DFT results

According to AM05, Sr2Rh3Al (R-3m) has a density of states N(E) averaged over approximately EF ± 0.2 eV of 0.478 states/eV per atom.
At the HLE17 level, TiHfN2O (I4mm, No. 107) (remark: doubtful) shows a mh* (harmonic average over directions) of 0.607 mₑ.
At the DFT-HSE06 level, AlGa3N4 (P-43m) (remark: doubtful: it includes the strain energy of another functional's geometry) shows an excess enthalpy over a mechanical mixture of F-43m AlN and F-43m GaN of 0.941 meV atom⁻¹.
At the EAM (force field) level, intermetallic Mg4Co (I4/m, No. 87) shows a volume per atom of 20.3 Å3/atom.
At the DFT-HSE06 level, B3Al2P2Sb3 (R3m) shows a computed bandgap energy of 1.13 eV.
At the PET-OMat-S (machine-learned potential) level, intermetallic MgZn5Y4Mn2 (I4mm, No. 107) (remark: doubtful: the cell and its end members may not have kept one structure) shows an excess enthalpy over a mechanical mixture of P4/mmm Mg3Y2Mn and P4/mmm Zn3Y2Mn of 2.389 meV atom⁻¹.
According to DFT-r2SCAN, monoclinic hafnia ((010) biaxial strain, ε = +1%) has a volume per atom of 11.5 Å3/atom. Experiment gives unstrained HfO2 (P21/c) a volume of 11.53 Å³/atom (diffraction).
At the DFT-HSE06 level, Pb2CdSnTe4 (lead cadmium tin telluride) (R3m, No. 160) (under uniaxial strain of -1% in the [0001] direction) shows a volume per atom of 32.1 Å3/atom.
At the Stillinger-Weber (force field) level, Cd4Zn3S6Se (R3m) (-0.5% biaxial strain in the (0001) plane) shows a volume per atom of 22.8 Å3/atom.
According to SCAN, intermetallic RhSn (P213, No. 198) has a density of states N(E) averaged over approximately EF ± 0.4 eV of 0.350 states/eV per atom.
According to DFT-PBEsol, SnFe3Ge2 (P6/mmm) (-1.5% uniaxial strain along [11-20], other dimensions held) (remark: without LO-TO splitting) has a maximum zone-center phonon frequency (no LO-TO splitting) of 320 cm-1.
According to DD-RSH-CAM, ZrSSe (Pnma, No. 62) has a computed lowest direct band-gap energy E_dir of 1.572 eV.
At the DFT-HSE06 level, SnSiGe2 (Pmc21) shows a computed bandgap energy of 0.34 eV.
According to r²SCAN+rVV10, Ca4SnN4 (P-1) (on the lattice of Ca4TiN4) has a computed bandgap energy of 1.55 eV.
According to HSE06+D3(BJ), BiY3Se6 (bismuth yttrium selenide) (Pm, No. 6) has a ΔHf of -1.71 eV/atom.
At the DFT-r2SCAN level, hexagonal hafnium diboride shows a ρλ product along [001] of 23.22 10⁻¹⁶ Ω m².
At the MACE-MPA-0 (machine-learned potential) level, LuTiSn (P4/nmm) (remark: without LO-TO splitting) shows a maximum zone-center phonon frequency (no LO-TO splitting) of 210 cm-1.
According to r²SCAN+D3(BJ), Sc2InGaS6 (scandium indium gallium sulfide) (Pm, No. 6) has a volume per atom of 23.6 Å3/atom.
At the DFT-r2SCAN level, intermetallic Ti3Pt2Al (P4/mmm, No. 123) shows a density of states N(E) averaged over approximately EF ± 0.2 eV of 0.991 states/eV per atom.
At the MACE-MPA-0 (machine-learned potential) level, Sc3AlN (Cmmm) (remark: without LO-TO splitting) shows a maximum zone-center phonon frequency (no LO-TO splitting) of 442 cm-1.
According to SCAN+rVV10, WScMg2S3O3 (P1, No. 1) (remark: doubtful: it includes the strain energy of another functional's geometry) has a ΔHf of -2.03 eV/atom.
According to DFT (LDA), NaIn2GaBr4 (P2/m) has an electron band mass of 0.22 mₑ.
According to WC, Mg2NiPd3Al2 (I4mm) has a density of states N(E) averaged over approximately EF ± 0.4 eV of 0.403 states/eV per atom.
According to evGW0@r²SCAN, chalcopyrite cadmium germanium arsenide (at 2 GPa) has a computed bandgap energy of 0.71 eV. Measurements on CdGeAs2 (I-42d) at ambient pressure find a band gap of 0.53 eV.
According to DFT-PBEsol, intermetallic RuGa2 (Fddd, No. 70) (at 3 GPa) has a volume per atom of 13.7 Å3/atom.
At the DFT-HSE06 level, strontium nickelate (SrNiO3) (P63mc, No. 186) shows an a of 5.399 Å, a c-axis lattice parameter of 4.775 Å, a ρ of 5.352 g/cc and an average nearest-neighbor distance ⟨dNN⟩ of 1.997 Å.
At the DFT-PBEsol level, wurtzite CdO (P63mc) shows a lowest optical phonon frequency at Γ (imaginary shown as negative) of 54.57 cm-1.
According to HISS+SOC, CuHg2GaSe4 (I-42m) has an electron band mass of 0.08 mₑ.
At the r²SCAN+D3(BJ) level, SbI3Br2Cl6 (P-1) (at 1.5 GPa) shows a lowest optical phonon frequency at Γ (imaginary shown as negative) of 45.41 cm-1.
At the rMS-RPBEl level, TiSe (P63/mmc) shows a density of states N(E) averaged over approximately EF ± 0.2 eV of 0.541 states/eV per atom and a Fermi-surface average of vF of 2.505 10⁵ m/s.
At the PET-OMAD-S (machine-learned potential) level, MgNb2B6 (magnesium niobium boride) (P6/mmm, No. 191) shows an elastic constant C44 of 187.1 GPa, a Voigt-Reuss-Hill Poisson ratio ν_VRH of 0.176, a longitudinal sound speed in the polycrystalline material of 9.148 km/s, an aggregate shear-wave velocity VS of 5.734 km/s and a θD from elastic constants of 899.5 K.
At the DFT-PBEsol level, Mn2CuGe (manganese copper germanide) (P4/mmm, No. 123) shows an elastic constant C12 of 136.3 GPa, an elastic constant C13 of 133.6 GPa, an elastic constant C33 of 249.4 GPa, an elastic constant C44 of 112.9 GPa, a largest on-site spin moment of 2.501 μ_B and a Voigt-Reuss-Hill Poisson ratio ν_VRH of 0.288.